Calculations on Nb5Ge3 (I4/mcm, tetragonal) with r2SCAN meta-GGA yield a ΔH_f of -0.54 eV/atom.
With r2SCAN meta-GGA, we obtain for YCuZrS4 (Imma, orthorhombic) a shear modulus μ of 35 GPa and a Young's modulus of elasticity of 91 GPa.
Calculations on a (001) slab of Mn3Ir (Cmcm, orthorhombic) with r2SCAN meta-GGA yield a surface energy per unit area of 1.87 J/m2.
With r2SCAN meta-GGA, we obtain for Ba7Tc8O24 (Pm-3m, cubic) a total magnetic moment per atom of 0.00 μ_B/atom.
With HSE06 hybrid DFT, we obtain for Cs4(OCN)Cl3 (I4mm, tetragonal) a calculated smallest direct gap of 5.59 eV.
Calculations on CoNi6Ga (P4/mmm, tetragonal) with r2SCAN meta-GGA yield a ΔH_f of -0.13 eV/atom.
With r2SCAN meta-GGA, we obtain for InGaO2 (P21/m, monoclinic) a ΔH_f of -1.65 eV/atom.
With r2SCAN+U, we obtain for Y2Cu2O5 (Pbam, orthorhombic) a mean atomic volume of 11.2 Å³ per atom. Measurements on Y2Cu2O5 (Pna21) find a volume of 13.07 Å³/atom (diffraction).
With r2SCAN meta-GGA, we obtain for Ca2Ti5O12 (P-1, triclinic) a compression modulus of 167 GPa.
Calculations on CsVS2 (I4122) with r2SCAN+rVV10 yield a mean atomic volume of 32.2 Å³ per atom.
Calculations on Al3B8 (Fmmm) with r2SCAN meta-GGA yield a ΔH_f of -0.01 eV/atom.
Calculations on LiMgMoN3 (Cc, monoclinic) with HSE06 hybrid DFT yield a calculated smallest direct gap of 3.32 eV.